Relaxed structures from a DFT study of Co on Sc's site in Sc2O3 (Ia-3)

They can include metastable forms and reference structures, such as a clean host or a free molecule. Learned potentials proposed many of the starting structures, and made any amorphous part.

A periodic cell (CoO48Sc31, charge -4), relaxed in r2SCAN with forces of up to 0.14 eV/Å left:
80
Lattice="0 0 -9.8336 0 9.8336 0 9.8336 0 0" pbc="T T T"
Sc 7.342 2.096 -9.829
Sc 7.377 7.032 -9.793
Sc 2.491 7.75 -9.765
Sc 4.919 9.764 -9.779
Sc 0.171 0.112 -9.677
Sc 2.338 2.76 -9.684
O 3.611 1.289 -9.11
O 6.282 3.599 -8.901
O 1.408 6.209 -8.899
O 8.455 8.567 -8.873
O 4.108 8.275 -8.639
O 8.809 1.424 -8.536
O 0.786 3.686 -8.532
O 3.601 4.06 -8.481
O 5.891 6.259 -8.529
O 6.19 0.905 -8.42
O 8.547 5.874 -8.438
O 1.316 8.826 -8.422
Co 2.31 1.002 -7.76
Sc 4.762 2.38 -7.708
Sc 0.042 7.41 -7.725
Sc 2.078 4.878 -7.363
Sc 7.02 4.887 -7.38
Sc 7.717 9.829 -7.369
Sc 0.143 2.361 -7.099
Sc 4.87 7.399 -7.002
O 1.256 0.806 -6.256
O 8.536 3.992 -6.294
O 3.612 5.791 -6.298
O 6.242 8.861 -6.307
O 5.863 3.538 -6.221
O 0.934 6.296 -6.195
O 8.894 8.417 -6.187
O 4.234 1.411 -6.047
O 8.438 1.275 -5.857
O 1.369 3.628 -5.793
O 6.309 6.188 -5.836
O 3.689 8.373 -5.629
Sc 2.519 2.033 -5.081
Sc 7.373 2.788 -4.95
Sc 4.911 4.878 -4.925
Sc 9.821 4.892 -4.926
Sc 2.479 6.994 -4.902
Sc 7.386 7.702 -4.91
Sc 0.019 9.831 -4.912
Sc 4.927 9.772 -4.908
O 3.525 3.588 -3.992
O 8.442 6.194 -3.961
O 1.396 8.513 -3.959
O 6.37 1.266 -3.926
O 0.937 1.386 -3.648
O 8.874 3.512 -3.632
O 3.995 6.249 -3.599
O 5.919 8.386 -3.586
O 3.639 0.903 -3.509
O 6.206 3.961 -3.523
O 1.284 5.833 -3.49
O 8.565 8.868 -3.501
Sc 4.903 2.414 -2.805
Sc 0.026 7.388 -2.779
Sc 7.714 4.912 -2.458
Sc 2.11 9.83 -2.469
Sc 2.814 4.858 -2.441
Sc 7.063 9.819 -2.426
Sc 9.829 2.442 -2.127
Sc 4.915 7.352 -2.095
O 8.563 0.956 -1.378
O 1.259 3.98 -1.383
O 6.21 5.845 -1.39
O 3.638 8.866 -1.419
O 5.868 1.358 -1.285
O 3.99 3.504 -1.304
O 8.865 6.344 -1.293
O 0.95 8.466 -1.27
O 1.402 1.314 -1.04
O 8.411 3.642 -0.95
O 3.51 6.179 -0.951
O 6.341 8.516 -0.939
Sc 4.901 4.885 0.001
Sc 9.823 4.967 -0.019

A periodic cell (CoO48Sc31, charge -3, atomic moments summing to 1.2 μB), relaxed in r2SCAN with forces of up to 0.12 eV/Å left:
80
Lattice="0 0 -9.8336 0 9.8336 0 9.8336 0 0" pbc="T T T"
Sc 4.896 4.899 -9.81
Sc 7.372 7.028 -9.801
Sc 2.485 7.756 -9.76
Sc 4.92 9.771 -9.78
Sc 0.137 0.089 -9.713
Sc 2.363 2.759 -9.728
O 3.653 1.331 -9.054
O 6.303 3.608 -8.895
O 1.401 6.213 -8.895
O 8.441 8.554 -8.874
O 4.092 8.296 -8.624
O 8.82 1.42 -8.543
O 0.84 3.654 -8.537
O 5.887 6.264 -8.52
O 6.214 0.911 -8.425
O 3.607 3.979 -8.42
O 8.546 5.859 -8.44
O 1.275 8.825 -8.385
Co 2.234 0.726 -7.909
Sc 4.897 2.408 -7.722
Sc 0.016 7.394 -7.711
Sc 2.087 4.918 -7.372
Sc 7.035 4.901 -7.367
Sc 7.731 9.823 -7.369
Sc 0.12 2.356 -7.089
Sc 4.872 7.409 -6.998
O 8.562 3.979 -6.3
O 3.62 5.803 -6.298
O 6.232 8.885 -6.312
O 1.267 0.833 -6.238
O 5.886 3.528 -6.21
O 0.935 6.29 -6.189
O 8.884 8.41 -6.181
O 4.079 1.476 -6.132
O 8.444 1.272 -5.855
O 1.418 3.599 -5.852
O 6.31 6.193 -5.832
O 3.68 8.4 -5.637
Sc 2.486 2.041 -4.971
Sc 4.9 9.827 -4.961
Sc 7.394 2.792 -4.936
Sc 0.009 4.885 -4.923
Sc 4.914 4.885 -4.919
Sc 2.485 7.005 -4.902
Sc 7.37 7.712 -4.899
Sc 0.015 9.814 -4.913
O 6.346 1.281 -3.953
O 3.522 3.598 -3.97
O 8.45 6.19 -3.973
O 1.392 8.51 -3.954
O 0.928 1.378 -3.64
O 8.891 3.515 -3.628
O 3.998 6.254 -3.595
O 5.886 8.424 -3.604
O 3.635 0.917 -3.513
O 6.209 3.964 -3.518
O 1.289 5.831 -3.495
O 8.553 8.865 -3.496
Sc 4.913 2.429 -2.795
Sc 0.017 7.381 -2.781
Sc 7.717 4.917 -2.457
Sc 2.111 9.817 -2.465
Sc 2.815 4.878 -2.43
Sc 7.044 9.824 -2.44
Sc 9.832 2.444 -2.118
Sc 4.918 7.365 -2.1
O 8.562 0.953 -1.386
O 1.269 3.979 -1.382
O 6.199 5.839 -1.381
O 3.638 8.88 -1.405
O 5.87 1.367 -1.289
O 3.99 3.516 -1.283
O 8.869 6.333 -1.29
O 0.951 8.457 -1.264
O 1.411 1.309 -1.043
O 8.42 3.641 -0.95
O 3.514 6.191 -0.928
O 6.336 8.52 -0.942
Sc 7.361 2.096 -0.01
Sc 9.826 4.953 -0.014

A periodic cell (CoO48Sc31, charge -1, atomic moments summing to 2.9 μB), relaxed in r2SCAN:
80
Lattice="0 0 -9.8336 0 9.8336 0 9.8336 0 0" pbc="T T T"
Sc 0.021 0.003 -9.817
Sc 2.468 2.798 -9.824
Sc 4.913 4.917 -9.83
Sc 2.465 7.746 -9.809
Sc 4.889 9.83 -9.794
O 3.535 1.304 -8.926
O 6.309 3.626 -8.899
O 1.397 6.202 -8.899
O 8.44 8.546 -8.9
O 4 8.4 -8.572
O 8.894 1.398 -8.548
O 0.934 3.525 -8.548
O 5.858 6.308 -8.547
O 6.212 0.932 -8.436
O 3.625 3.989 -8.437
O 8.548 5.856 -8.443
O 1.287 8.894 -8.44
Sc 4.891 2.427 -7.725
Sc 0.021 7.391 -7.727
Sc 2.107 4.919 -7.376
Sc 7.02 4.921 -7.377
Co 2.773 9.831 -7.378
Sc 7.729 9.83 -7.378
Sc 0.018 2.442 -7.028
Sc 4.89 7.407 -7.031
O 1.286 0.937 -6.317
O 8.548 3.981 -6.314
O 3.625 5.85 -6.315
O 6.212 8.898 -6.319
O 4 1.429 -6.186
O 5.857 3.53 -6.21
O 0.934 6.313 -6.204
O 8.894 8.433 -6.206
O 8.437 1.287 -5.858
O 1.397 3.633 -5.855
O 6.307 6.21 -5.853
O 3.534 8.53 -5.83
Sc 4.889 0.004 -4.961
Sc 2.466 2.088 -4.951
Sc 7.371 2.808 -4.925
Sc 0.001 4.917 -4.921
Sc 4.913 4.916 -4.925
Sc 2.468 7.037 -4.926
Sc 7.366 7.73 -4.916
Sc 0.02 9.832 -4.939
O 6.311 1.293 -3.981
O 3.519 3.627 -3.985
O 8.435 6.204 -3.981
O 1.392 8.543 -3.976
O 0.931 1.391 -3.631
O 8.896 3.52 -3.632
O 3.981 6.308 -3.629
O 5.85 8.442 -3.631
O 3.624 0.935 -3.524
O 6.204 3.979 -3.525
O 1.285 5.852 -3.521
O 8.543 8.897 -3.525
Sc 4.913 2.45 -2.814
Sc -0.001 7.381 -2.809
Sc 2.106 0.003 -2.46
Sc 7.017 0.002 -2.46
Sc 2.808 4.914 -2.461
Sc 7.722 4.914 -2.462
Sc 9.83 2.452 -2.111
Sc 4.912 7.384 -2.108
O 8.542 0.939 -1.395
O 1.284 3.977 -1.4
O 6.203 5.85 -1.398
O 3.624 8.902 -1.396
O 5.849 1.396 -1.289
O 3.98 3.522 -1.291
O 8.894 6.309 -1.292
O 0.93 8.447 -1.291
O 1.392 1.292 -0.943
O 8.434 3.628 -0.94
O 3.518 6.206 -0.939
O 6.311 8.542 -0.941
Sc 7.365 2.104 -0.002
Sc 0.001 4.917 -0.001
Sc 7.37 7.027 -0.001

A periodic cell (CoO48Sc31, charge +1, atomic moments summing to 1 μB), relaxed in r2SCAN:
80
Lattice="0 0 -9.8336 0 9.8336 0 9.8336 0 0" pbc="T T T"
Sc 0.027 0.045 -9.825
Sc 4.916 0.021 -9.826
Sc 2.426 2.815 -9.83
Sc 7.378 7.047 -9.83
Sc 2.469 7.753 -9.819
O 6.305 3.642 -8.894
O 1.392 6.236 -8.886
O 8.508 8.56 -8.895
O 3.384 1.214 -8.782
O 0.925 3.548 -8.554
O 5.817 6.352 -8.553
O 8.892 1.405 -8.549
O 3.953 8.567 -8.462
O 6.196 0.949 -8.443
O 3.621 3.96 -8.441
O 8.535 5.878 -8.425
O 1.432 8.964 -8.355
Sc 4.903 2.451 -7.724
Sc 0.022 7.376 -7.705
Sc 2.111 4.919 -7.376
Sc 7.02 4.921 -7.377
Co 2.823 9.832 -7.379
Sc 7.731 9.83 -7.378
Sc 0.02 2.457 -7.051
Sc 4.902 7.384 -7.031
O 1.431 0.868 -6.402
O 3.953 1.262 -6.296
O 8.535 3.959 -6.33
O 3.621 5.878 -6.311
O 6.195 8.882 -6.313
O 5.817 3.486 -6.203
O 0.924 6.291 -6.198
O 8.892 8.425 -6.206
O 3.382 8.618 -5.974
O 8.505 1.273 -5.862
O 1.393 3.599 -5.867
O 6.303 6.194 -5.858
Sc 2.469 2.081 -4.941
Sc 7.379 2.788 -4.929
Sc 4.91 4.917 -4.916
Sc 9.823 4.898 -4.918
Sc 2.425 7.02 -4.92
Sc 7.376 7.71 -4.916
Sc 0.027 9.789 -4.932
Sc 4.915 9.813 -4.93
O 6.303 1.272 -4.004
O 3.519 3.617 -3.994
O 8.442 6.2 -3.975
O 1.407 8.531 -3.952
O 0.947 1.388 -3.676
O 8.887 3.509 -3.641
O 3.966 6.323 -3.638
O 5.849 8.435 -3.631
O 3.635 0.928 -3.549
O 6.203 3.969 -3.532
O 1.282 5.845 -3.529
O 8.559 8.899 -3.532
Sc 4.914 2.458 -2.817
Sc 9.832 7.37 -2.787
Sc 2.121 0.003 -2.46
Sc 7.032 0.002 -2.461
Sc 2.807 4.914 -2.461
Sc 7.712 4.914 -2.462
Sc 9.83 2.464 -2.132
Sc 4.914 7.375 -2.105
O 8.558 0.938 -1.388
O 1.282 3.985 -1.392
O 6.203 5.861 -1.39
O 3.636 8.909 -1.371
O 5.848 1.404 -1.289
O 3.965 3.507 -1.282
O 8.885 6.321 -1.282
O 0.945 8.449 -1.246
O 1.407 1.304 -0.966
O 8.441 3.634 -0.946
O 3.519 6.216 -0.93
O 6.304 8.563 -0.918
Sc 7.375 2.124 -0.002
Sc 4.909 4.917 -0.005
Sc 9.823 4.935 -0.003

A periodic cell (CoO48Sc31, charge +1, atomic moments summing to 2.9 μB), relaxed in r2SCAN with forces of up to 0.31 eV/Å left:
80
Lattice="0 0 -9.8336 0 9.8336 0 9.8336 0 0" pbc="T T T"
Sc 4.917 0.02 -9.817
Sc 7.375 7.043 -9.831
Sc 2.482 7.741 -9.828
O 3.451 1.262 -8.854
O 6.304 3.638 -8.896
O 1.388 6.246 -8.882
O 8.508 8.556 -8.896
O 8.894 1.408 -8.554
O 0.927 3.548 -8.555
O 5.825 6.346 -8.551
O 3.935 8.531 -8.477
O 6.209 0.944 -8.44
O 3.622 3.97 -8.441
O 8.535 5.871 -8.423
O 1.413 8.986 -8.356
Sc 4.902 2.447 -7.732
Sc 9.832 7.356 -7.701
Co 2.732 0 -7.379
Sc 2.112 4.919 -7.376
Sc 7.009 4.921 -7.377
Sc 7.739 9.83 -7.378
Sc 9.829 2.477 -7.055
Sc 4.901 7.389 -7.024
O 1.414 0.846 -6.401
O 3.935 1.297 -6.281
O 8.536 3.966 -6.333
O 3.621 5.867 -6.311
O 6.208 8.887 -6.316
O 5.825 3.491 -6.205
O 0.926 6.29 -6.197
O 8.894 8.422 -6.201
O 8.506 1.276 -5.861
O 1.388 3.589 -5.872
O 6.302 6.197 -5.856
O 3.45 8.57 -5.902
Sc 2.482 2.093 -4.931
Sc 7.376 2.791 -4.928
Sc 4.911 4.915 -4.917
Sc 9.827 4.901 -4.913
Sc 2.442 7.019 -4.913
Sc 7.37 7.708 -4.914
Sc 0.004 9.785 -4.907
Sc 4.916 9.814 -4.938
O 6.307 1.273 -4.004
O 3.518 3.617 -3.993
O 8.444 6.199 -3.975
O 1.402 8.533 -3.954
O 0.947 1.389 -3.676
O 8.888 3.511 -3.641
O 3.974 6.313 -3.63
O 5.852 8.437 -3.629
O 3.638 0.93 -3.544
O 6.204 3.969 -3.532
O 1.281 5.842 -3.522
O 8.556 8.896 -3.526
Sc 4.918 2.458 -2.814
Sc 0.002 7.364 -2.786
Sc 2.125 0.003 -2.46
Sc 7.023 0.002 -2.46
Sc 2.809 4.914 -2.461
Sc 7.711 4.914 -2.462
Sc 0 2.469 -2.134
Sc 4.917 7.375 -2.108
O 8.555 0.941 -1.395
O 1.281 3.987 -1.399
O 6.204 5.861 -1.39
O 3.638 8.908 -1.376
O 5.851 1.401 -1.291
O 3.974 3.517 -1.29
O 8.885 6.318 -1.281
O 0.946 8.449 -1.246
O 1.402 1.303 -0.965
O 8.443 3.634 -0.946
O 3.517 6.216 -0.931
O 6.307 8.562 -0.918
Sc 0.006 0.049 -0.016
Sc 7.37 2.126 -0.004
Sc 2.442 2.816 -0.004
Sc 4.91 4.919 -0.004
Sc 9.827 4.932 -0.009

A periodic cell (CoO48Sc31, charge +1, atomic moments summing to 4.8 μB), relaxed in r2SCAN:
80
Lattice="0 0 -9.8336 0 9.8336 0 9.8336 0 0" pbc="T T T"
Sc 2.428 2.808 -9.833
Sc 7.383 7.032 -9.832
Sc 2.469 7.734 -9.831
Sc 4.925 9.824 -9.829
O 6.307 3.632 -8.894
O 1.393 6.233 -8.884
O 8.479 8.554 -8.896
O 3.424 1.199 -8.769
O 0.93 3.539 -8.553
O 8.893 1.399 -8.549
O 5.842 6.328 -8.549
O 3.964 8.461 -8.532
O 6.195 0.942 -8.443
O 3.623 3.945 -8.44
O 8.543 5.87 -8.43
O 1.366 8.962 -8.377
Sc 4.921 2.458 -7.715
Sc 0.005 7.374 -7.713
Co 2.79 0.002 -7.376
Sc 7.73 0 -7.378
Sc 2.109 4.916 -7.379
Sc 7.025 4.917 -7.378
Sc 0.004 2.461 -7.043
Sc 4.918 7.377 -7.038
O 1.365 0.875 -6.375
O 8.543 3.964 -6.323
O 3.622 5.887 -6.316
O 6.195 8.891 -6.314
O 3.962 1.37 -6.223
O 5.841 3.507 -6.205
O 0.93 6.294 -6.204
O 8.892 8.435 -6.207
O 3.425 8.635 -5.984
O 8.479 1.281 -5.859
O 1.392 3.601 -5.871
O 6.308 6.2 -5.861
Sc 4.927 0.01 -4.925
Sc 2.468 2.102 -4.921
Sc 7.382 2.801 -4.923
Sc 4.915 4.922 -4.918
Sc 9.826 4.904 -4.919
Sc 2.429 7.024 -4.925
Sc 7.374 7.715 -4.918
Sc 0.009 9.808 -4.919
O 6.307 1.281 -3.994
O 3.52 3.626 -3.983
O 8.443 6.201 -3.978
O 1.412 8.54 -3.975
O 0.942 1.388 -3.654
O 8.89 3.517 -3.633
O 3.965 6.327 -3.643
O 5.847 8.442 -3.636
O 3.634 0.931 -3.536
O 6.202 3.974 -3.529
O 1.291 5.854 -3.534
O 8.552 8.895 -3.528
Sc 4.915 2.458 -2.809
Sc 9.832 7.372 -2.799
Sc 2.117 0.001 -2.462
Sc 7.026 -0.001 -2.461
Sc 2.807 4.916 -2.461
Sc 7.718 4.918 -2.46
Sc 9.832 2.463 -2.123
Sc 4.914 7.375 -2.113
O 8.553 0.94 -1.395
O 1.29 3.98 -1.387
O 6.201 5.86 -1.392
O 3.633 8.903 -1.385
O 5.847 1.392 -1.285
O 3.965 3.508 -1.279
O 8.892 6.317 -1.288
O 0.942 8.446 -1.267
O 1.411 1.292 -0.948
O 8.443 3.632 -0.944
O 3.519 6.21 -0.939
O 6.307 8.552 -0.926
Sc 0.009 0.026 -0.002
Sc 7.375 2.119 -0.004
Sc 4.915 4.913 -0.004
Sc 9.825 4.93 -0.001

A periodic cell (CoO48Sc31, charge +3, atomic moments summing to 2.8 μB), relaxed in r2SCAN:
80
Lattice="0 0 -9.8336 0 9.8336 0 9.8336 0 0" pbc="T T T"
Sc 7.393 7.046 -9.83
Sc 2.468 7.739 -9.831
O 6.31 3.649 -8.89
O 1.389 6.257 -8.874
O 8.521 8.562 -8.89
O 3.275 1.173 -8.702
O 8.88 1.403 -8.554
O 0.916 3.565 -8.564
O 5.811 6.368 -8.557
O 6.174 0.958 -8.446
O 3.621 3.927 -8.439
O 8.528 5.879 -8.425
O 3.932 8.6 -8.429
O 1.439 8.985 -8.326
Sc 4.945 2.488 -7.72
Sc 9.827 7.353 -7.688
Co 2.831 0.007 -7.372
Sc 2.104 4.915 -7.381
Sc 7.03 4.918 -7.378
Sc 7.728 9.832 -7.379
Sc 9.823 2.484 -7.072
Sc 4.944 7.348 -7.033
O 1.441 0.848 -6.439
O 3.942 1.238 -6.316
O 8.527 3.954 -6.328
O 3.62 5.908 -6.318
O 6.173 8.877 -6.309
O 5.813 3.471 -6.196
O 0.916 6.265 -6.194
O 8.88 8.43 -6.202
O 3.266 8.666 -6.047
O 8.521 1.272 -5.866
O 1.39 3.572 -5.884
O 6.307 6.185 -5.865
Sc 2.472 2.099 -4.921
Sc 7.391 2.787 -4.924
Sc 4.915 4.92 -4.908
Sc 9.815 4.885 -4.915
Sc 2.394 6.974 -4.906
Sc 7.384 7.693 -4.914
Sc 0.004 9.783 -4.911
Sc 4.976 9.832 -4.887
O 6.316 1.263 -4.004
O 3.52 3.616 -3.992
O 8.447 6.194 -3.973
O 1.438 8.532 -3.973
O 0.963 1.384 -3.679
O 3.65 0.925 -3.564
O 8.881 3.504 -3.638
O 3.96 6.325 -3.64
O 5.86 8.436 -3.627
O 6.202 3.966 -3.536
O 1.283 5.842 -3.529
O 8.573 8.889 -3.527
Sc 4.919 2.467 -2.811
Sc 9.832 7.358 -2.779
Sc 2.14 0 -2.462
Sc 2.808 4.916 -2.46
Sc 7.709 4.918 -2.461
Sc 7.055 9.83 -2.458
Sc -0.001 2.474 -2.144
Sc 4.916 7.365 -2.109
O 8.574 0.945 -1.396
O 1.283 3.99 -1.391
O 6.202 5.868 -1.385
O 3.648 8.909 -1.357
O 5.859 1.397 -1.292
O 3.961 3.509 -1.281
O 8.883 6.33 -1.284
O 0.963 8.45 -1.247
O 1.437 1.3 -0.954
O 8.447 3.639 -0.953
O 3.519 6.217 -0.929
O 6.312 8.569 -0.912
Sc 0.008 0.049 -0.008
Sc 4.968 0.005 -0.03
Sc 7.386 2.14 -0.01
Sc 2.396 2.853 -0.017
Sc 4.915 4.917 -0.014
Sc 9.813 4.948 -0.006

A periodic cell (CoO96Sc63), relaxed in r2SCAN:
160
Lattice="-9.8336 -9.8336 0 -9.8336 0 -9.8336 0 -9.8336 -9.8336" pbc="T T T"
O -11.138 -11.075 -18.825
O -13.803 -13.344 -18.385
O -16.045 -15.691 -18.273
Sc -12.639 -14.739 -17.211
Sc -11.895 -9.853 -17.247
Sc -14.75 -12.289 -16.859
Sc -9.817 -7.394 -16.88
O -13.453 -10.774 -16.156
O -16.042 -13.808 -16.142
O -10.767 -11.23 -16.064
O -8.543 -8.897 -16.134
O -15.691 -18.272 -16.044
O -13.809 -16.143 -16.041
O -18.273 -16.045 -15.691
O -13.359 -13.462 -15.691
O -11.226 -8.546 -15.725
Sc -14.754 -14.754 -14.753
Sc -12.294 -11.94 -14.763
Sc -9.837 -9.833 -14.755
Sc -12.289 -16.859 -14.749
Sc -17.212 -12.639 -14.739
Sc -7.372 -7.726 -14.747
O -13.343 -18.386 -13.803
O -16.142 -16.041 -13.807
O -11.232 -13.465 -13.814
O -8.444 -11.122 -13.812
O -13.352 -8.548 -13.815
O -10.775 -16.156 -13.453
O -15.69 -13.359 -13.462
O -13.815 -11.232 -13.465
O -8.897 -8.443 -13.462
O -10.771 -6.313 -13.465
O -13.462 -15.691 -13.359
O -8.548 -13.815 -13.352
O -11.126 -10.772 -13.367
O -6.202 -8.896 -13.354
O -18.385 -13.803 -13.342
Sc -14.738 -17.212 -12.638
Sc -9.837 -12.293 -12.648
Sc -11.939 -14.761 -12.293
Sc -16.858 -14.749 -12.289
Sc -2.786 -9.85 -12.273
Sc -12.648 -9.838 -12.294
Sc -7.727 -9.836 -12.292
Sc -11.94 -4.918 -12.295
Sc -9.854 -17.247 -11.896
Sc -14.762 -12.294 -11.939
Sc -4.918 -12.296 -11.94
Sc -9.831 -7.375 -11.94
O -8.546 -15.725 -11.226
O -13.465 -13.815 -11.231
O -16.064 -10.767 -11.231
O -6.204 -10.77 -11.225
O -11.122 -8.898 -11.23
O -8.545 -5.855 -11.223
O -11.074 -18.826 -11.137
O -10.771 -13.366 -11.126
O -8.898 -11.231 -11.122
O -18.827 -11.138 -11.074
O -13.812 -8.445 -11.122
O -3.941 -8.441 -11.121
O -5.851 -6.314 -11.119
O -10.769 -3.532 -11.123
O -11.231 -16.064 -10.767
O -16.156 -13.453 -10.773
O -6.313 -13.465 -10.771
O -13.367 -11.127 -10.772
O -3.532 -11.125 -10.769
O -8.436 -8.545 -10.769
O -11.224 -6.205 -10.77
Sc -17.247 -11.895 -9.853
Sc -7.394 -16.881 -9.818
Sc -9.833 -14.755 -9.836
Sc -12.294 -12.648 -9.836
Sc -7.375 -11.939 -9.831
Sc -14.755 -9.837 -9.833
Sc -9.833 -9.834 -9.833
Sc -4.912 -9.83 -9.833
Sc -2.42 -7.771 -9.813
Sc -12.292 -7.728 -9.835
Sc -7.373 -7.019 -9.83
Sc -9.833 -4.912 -9.83
Sc -4.917 -4.917 -9.833
Sc -12.273 -2.787 -9.847
O -8.442 -13.462 -8.896
O -11.23 -11.122 -8.897
O -16.135 -8.543 -8.897
O -6.3 -8.54 -8.895
O -13.354 -6.202 -8.895
O -3.511 -6.214 -8.893
O -8.436 -3.603 -8.899
O -0.84 -8.529 -8.592
O -8.898 -16.135 -8.543
O -13.816 -13.353 -8.547
O -15.726 -11.226 -8.545
O -5.855 -11.222 -8.544
O -10.769 -8.436 -8.544
O -8.896 -6.301 -8.54
O -8.592 -0.841 -8.529
O -11.122 -13.812 -8.443
O -8.544 -10.769 -8.437
O -13.462 -8.897 -8.442
O -3.603 -8.9 -8.435
O -6.202 -5.852 -8.435
O -11.121 -3.942 -8.44
Sc -9.813 -2.42 -7.77
Sc -9.835 -12.292 -7.727
Sc -14.749 -7.372 -7.726
Sc -4.905 -7.373 -7.727
Sc -7.727 -14.749 -7.371
Sc -16.881 -9.817 -7.393
Sc -11.94 -9.831 -7.375
Sc -7.019 -9.829 -7.372
Sc -7.727 -4.906 -7.373
Sc -2.809 -4.918 -7.377
Sc -9.829 -7.374 -7.018
Sc -4.929 -2.455 -7.028
O -13.465 -10.772 -6.313
O -8.541 -8.895 -6.299
O -11.119 -5.852 -6.314
O -1.282 -5.864 -6.324
O -6.205 -3.976 -6.307
O -8.895 -13.355 -6.201
O -10.77 -11.224 -6.205
O -5.852 -8.435 -6.201
O -3.976 -6.309 -6.204
O -8.892 -3.511 -6.213
O -6.314 -11.12 -5.851
O -11.223 -8.545 -5.854
O -8.435 -6.202 -5.852
O -3.525 -3.626 -5.859
O -6.324 -1.282 -5.863
Sc -12.295 -11.941 -4.919
Sc -9.831 -9.834 -4.911
Sc -4.917 -9.833 -4.916
Sc -7.373 -7.727 -4.904
Sc -2.454 -7.028 -4.928
Sc -9.834 -4.917 -4.916
Sc -4.913 -4.914 -4.913
Sc 0 -4.917 -4.916
Sc -7.378 -2.808 -4.917
Sc -4.917 0 -4.916
O -6.308 -6.205 -3.975
O -1.394 -3.622 -3.975
O -8.441 -11.122 -3.942
O -8.899 -8.437 -3.602
O -5.858 -3.524 -3.625
O -3.976 -1.395 -3.622
O -11.124 -10.77 -3.532
O -6.214 -8.893 -3.51
O -3.625 -5.859 -3.525
Sc -9.849 -12.273 -2.786
Sc -4.916 -7.378 -2.808
Sc -7.028 -4.928 -2.455
Sc -7.771 -9.814 -2.42
O -3.622 -3.976 -1.393
O -5.864 -6.323 -1.281
O -8.53 -8.593 -0.84
Sc -4.917 -4.917 0.001
Co 0 0 0.001
